Calculated properties

tetragonal Ta$_{2}$RuFePb$_{4}$O$_{12}$ in No. 139, -1% [100] uniaxial strain | PBEsol | N(E) within ~0.4 eV of E$_{F}$: 0.182 states/eV per atom | spin polarisation of the electronic states near the Fermi level: -63.76 % | highest spin moment of any atom: 3.494 Bohr magnetons | E$_{strain}$: 0.760 meV/atom | tension-positive uniaxial stress: -1.978 GPa
cubic Os$_{2}$KS$_{6}$ in No. 227 | PBEsol | N(E) within ~0.4 eV of E$_{F}$: 0.906 states/eV per atom
CaLaAuSi3 in Amm2, #38 | PBE (remark: doubtful) | N(E) within ~0.4 eV of E$_{F}$: 0.404 states/eV per atom
orthorhombic Ru$_{3}$NbTaTi in No. 25, -2.25% equibiaxial strain in (001), other strain components zero | PBEsol | N(E) within ~0.4 eV of E$_{F}$: 0.727 states/eV per atom | E$_{strain}$: 28.01 meV/atom | half-trace of the in-plane stress tensor (compression negative): -14.19 GPa
ZrTi2N3 in C2/m, C2/m order | PBEsol | N(E) within ~0.4 eV of E$_{F}$: 0.408 states/eV per atom | ΔE relative to the Immm configuration: -6.939 meV/atom
sigma-AlTa$_{2}$ in No. 136 | revTPSS | N(E) within ~0.4 eV of E$_{F}$: 0.626 states/eV per atom
cubic AlFe$_{3}$H in No. 221, spin polarization neglected | SCAN | N(E) within ~0.4 eV of E$_{F}$: 1.662 states/eV per atom
trigonal MoTaSe$_{4}$ in No. 164 | vdW-DF | N(E) within ~0.4 eV of E$_{F}$: 0.351 states/eV per atom
orthorhombic Co$_{3}$NiSi$_{8}$ in No. 65 | PBE | N(E) within ~0.4 eV of E$_{F}$: 0.288 states/eV per atom
IrAl5 in R-3c, +1.6% biaxial strain in the (0001) plane | revPBE | N(E) within ~0.4 eV of E$_{F}$: 0.454 states/eV per atom | E$_{strain}$: 5.025 meV/atom | half-trace of the in-plane stress tensor (compression negative): 3.090 GPa
Co2Ni3Si10 in I4/mmm, -1.5% biaxial strain in the (001) plane | r2SCAN | N(E) within ~0.4 eV of E$_{F}$: 0.148 states/eV per atom
trigonal AlNi$_{3}$ in No. 164 | PBE (remark: doubtful) | N(E) within ~0.4 eV of E$_{F}$: 1.185 states/eV per atom
L10 CoPt in P4/mmm, spins ferromagnetic | PBEsol | N(E) within ~0.4 eV of E$_{F}$: 1.184 states/eV per atom | spin polarisation of the electronic states near the Fermi level: -53.66 % | highest spin moment of any atom: 1.811 Bohr magnetons [experiment: CoPt (P4/mmm): ordered moment = 1.7 μB (for Co, on a powder)]
trigonal AlGa$_{3}$N$_{3}$P in No. 156, +3% [11-20]/[1-100] shear strain | PBEsol | N(E) within ~0.4 eV of E$_{F}$: 0.064 states/eV per atom | E$_{strain}$: 2.845 meV/atom | shear stress component: 2.375 GPa
Ti6SeS5 in P-6m2, +1.5% biaxial strain in the (0001) plane, other dimensions held | PW91 | N(E) within ~0.4 eV of E$_{F}$: 0.631 states/eV per atom
hexagonal Zr$_{3}$C$_{2}$N in No. 182 | r²SCAN+D3(BJ)-ATM | N(E) within ~0.4 eV of E$_{F}$: 0.282 states/eV per atom
BiNbTe4 in P21/m, #11, at 2 GPa | revTPSS | N(E) within ~0.4 eV of E$_{F}$: 0.605 states/eV per atom
orthorhombic MoNb$_{3}$Se$_{8}$ in No. 25 | LDA (remark: doubtful) | N(E) within ~0.4 eV of E$_{F}$: 0.627 states/eV per atom
Zr3NbTi4Si8 in Pmm2 | PBE | N(E) within ~0.4 eV of E$_{F}$: 0.581 states/eV per atom
CuFeSe2 in P-42m, +3% biaxial strain in the (001) plane, other dimensions held | PBEsol | N(E) within ~0.4 eV of E$_{F}$: 0.411 states/eV per atom | highest spin moment of any atom: 2.920 Bohr magnetons | E$_{strain}$: 9.858 meV/atom | half-trace of the in-plane stress tensor (compression negative): 2.626 GPa
monoclinic ordered HfS$_{1.2}$Se$_{0.4}$Te$_{0.4}$ in No. 8, +1% [100] uniaxial strain | r²SCAN+rVV10 (remark: doubtful) | N(E) within ~0.4 eV of E$_{F}$: 0.090 states/eV per atom
hexagonal AlV$_{4}$C$_{3}$ in No. 194, keeping the V$_{4}$InC$_{3}$ lattice | PBE | N(E) within ~0.4 eV of E$_{F}$: 0.464 states/eV per atom
tetragonal AgH$_{2}$N in No. 82, under an applied pressure of 2 GPa | r2SCAN | N(E) within ~0.4 eV of E$_{F}$: 0.026 states/eV per atom
trigonal ordered Sn$_{0.75}$Si$_{0.75}$Ge$_{0.5}$C in No. 156 | r²SCAN+rVV10 | N(E) within ~0.4 eV of E$_{F}$: 0.264 states/eV per atom
monoclinic ordered Ta$_{0.5}$Nb$_{0.5}$Al$_{3}$ in No. 5 | r²SCAN+rVV10 | N(E) within ~0.4 eV of E$_{F}$: 0.133 states/eV per atom
L10 AuNi, moments aligned ferromagnetically | PBEsol (remark: doubtful) | N(E) within ~0.4 eV of E$_{F}$: 1.157 states/eV per atom | spin polarisation of the electronic states near the Fermi level: -37.88 %
monoclinic SnHf$_{3}$Se$_{8}$ in No. 12 | TPSS | N(E) within ~0.4 eV of E$_{F}$: 0.217 states/eV per atom
monoclinic ordered Mo$_{0.375}$W$_{0.625}$N in No. 8 | PBE | N(E) within ~0.4 eV of E$_{F}$: 0.394 states/eV per atom
Ta2WC3 in Cmcm | PBE | N(E) within ~0.4 eV of E$_{F}$: 0.384 states/eV per atom
Pd4Au3Ag2Sn3 in P-3m1 | LDA | N(E) within ~0.4 eV of E$_{F}$: 0.403 states/eV per atom
hexagonal MoVNb$_{2}$Ta$_{2}$N$_{6}$ in No. 174 | r2SCAN | N(E) within ~0.4 eV of E$_{F}$: 0.333 states/eV per atom
Ga2NAs in P3m1, at 2 GPa | r2SCAN | N(E) within ~0.4 eV of E$_{F}$: 0.264 states/eV per atom